formula  space group  case  functional  mean atomic volume [Å³ per atom]  observed
L12 Au<sub>3</sub>Ni  #221  under 8 GPa  EAM (force field)  14.9  -
FeSi-type OsSi  -  -  PBEsol  13.3  volume = 13.22 Å³/atom (diffraction)